Simulation summary

r2SCAN+DMFT at 600 K with a fixed double counting run on NiPd5Se (P4/mmm), double counting: fixed, bands: r2scan, kelvin: 600 finished: magnetic-ion contribution to the states at the poorer edge of the DMFT gap (0 if there is no gap or a wide band sets it) = 0.00 %
DFT (r2SCAN) run on CoRu (P63/mmc), (10-12) surface finished: work function = 4.64 eV
r2SCAN+U run on SrMnC2O6 (P21, #4) finished: volume per atom = 11.8 Å³ per atom
r2SCAN+rVV10 run on Ca7Li10K2B48F12 (P4/mmm, #123), spin polarisation off finished: bulk modulus K = 103 GPa
DFT-PBEsol run on Co4CrTi3Si4 (Pm, #6) finished: calculated bandgap energy = 0.00 eV
r2SCAN+rVV10 run on ZrSn2S4 (C2/m) finished: total magnetic moment per atom = 0.00 Bohr magnetons per atom
DFT (r2SCAN) run on ZnAg2SiS4 (Pc, #7) finished: calculated density = 4.36 g/cm3, energy relative to competing phases = -16 meV atom⁻¹, cohesive energy = 3.56 eV/atom [expt.: density 4.366 g/cm³ (monoclinic, calculated from X-ray cell)]
revTPSS run on Co2FeB (Pnma, #62) finished: largest atom-resolved magnetic moment = 2.38 μ_B, saturation magnetization = 1.52 T, abs(P(E_F)) = 70 %, magnetic energy difference ΔE = E_other − E_FM (lowest-energy other order) = 114 meV per magnetic atom
DFT (r2SCAN) run on Nb3InO6 (P-421m, #113) finished: volume per atom = 13.5 Å³ per atom
r2SCAN+U run on Tc3Cu2La2O10 (P21/c, #14) finished: calculated density = 6.43 g/cm3, energy relative to competing phases = 80 meV atom⁻¹, density of states at the Fermi level = 0.03 per eV per atom
DFT (r2SCAN) run on Fe2Se3 (Imm2) finished: shear modulus of elasticity = 14 GPa, Young's modulus E = 36 GPa
DFT (r2SCAN) run on AgInGe2As4 (I-4) finished: total magnetic moment per atom = 0.00 Bohr magnetons per atom
r2SCAN+DMFT at 600 K with a fixed double counting run on CoFeGe4 (P4/nbm, #125), double counting: fixed, kelvin: 600 finished: magnetic-ion contribution to the states at the poorer edge of the DMFT gap (0 if there is no gap or a wide band sets it) = 0.00 %
DFT (r2SCAN) run on IrCo3Mn2 (P3m1, #156) finished: total magnetic moment per atom = 0.90 Bohr magnetons per atom
r2SCAN+rVV10 run on RhMnBiSe4 (P2/c, #13) finished: volume per atom = 22.5 Å³ per atom
DFT (r2SCAN) run on Ni2SrBaO4 (I4/mmm, #139) finished: calculated density = 6.06 g/cm3, energy relative to competing phases = 164 meV atom⁻¹, cohesive energy = 4.98 eV/atom, density of states at the Fermi level = 0.27 per eV per atom
r2SCAN+U run on Mo3Fe4O15 (P3, #143) finished: volume per atom = 17.1 Å³ per atom
DFT (r2SCAN) run on AuNaF2 (R-3m, #166) finished: total magnetic moment per atom = 0.00 Bohr magnetons per atom
DFT-PBEsol run on Hf3O(11-23) slab (R-3c, #167) finished: E_surf = 2.01 J m-2
r2SCAN+rVV10 run on La4NiSb5 (P4/nmm), no spin finished: formation energy from the elements = -1.22 eV/atom
r2SCAN+U run on RuTiO4 (P21/c, #14) (remark: not an altermagnet) finished: current spin polarization along the optimal direction = 0.00 %, largest altermagnetic band splitting = 0.00 eV, mean altermagnetic band splitting = 0.000 eV
DFT (r2SCAN) run on Mn2Fe2Co (R3m), (11-26) surface finished: E_surf = 2.22 J m-2
DFT (r2SCAN) run on IrRuFe (P3m1, #156) finished: largest atom-resolved magnetic moment = 2.99 μ_B, saturation magnetization = 0.00 T, abs(P(E_F)) = 0.00 %, magnetic energy difference ΔE = E_other − E_FM (lowest-energy other order) = -30 meV per magnetic atom
DFT (r2SCAN) run on B2 CuPd (Pm-3m, #221) finished: formation energy from the elements = -0.12 eV/atom [expt.: formation enthalpy -25.3 kJ/mol]
DFT (r2SCAN) run on RuSnBaO5 (Pbam, #55) finished: volume per atom = 14.8 Å³ per atom
DFT (r2SCAN) run on WAg2K8S8(010) slab (C2, #5) finished: E_surf = 0.21 J m-2
r2SCAN+rVV10 run on Co5SiP2 (P3, #143) finished: volume per atom = 10.9 Å³ per atom
r2SCAN+rVV10 run on BiOS (P1, #1) finished: formation energy from the elements = -0.97 eV/atom
DFT (r2SCAN) run on Ga3Cr4V2N3 (I4mm, #107) finished: calculated density = 6.55 g/cm3, energy relative to competing phases = 117 meV atom⁻¹, cohesive energy = 4.39 eV/atom, density of states at the Fermi level = 0.45 per eV per atom
r2SCAN+U run on GaFe3K4O8 (Cc, #9) finished: bulk modulus K = 59 GPa
DFT (r2SCAN) run on Al3MgGeN5 (P21, #4) finished: calculated density = 3.77 g/cm3, energy relative to competing phases = 8 meV atom⁻¹, cohesive energy = 5.30 eV/atom
r2SCAN+U run on MnCo4O5 (Imm2, #44) finished: volume per atom = 12.1 Å³ per atom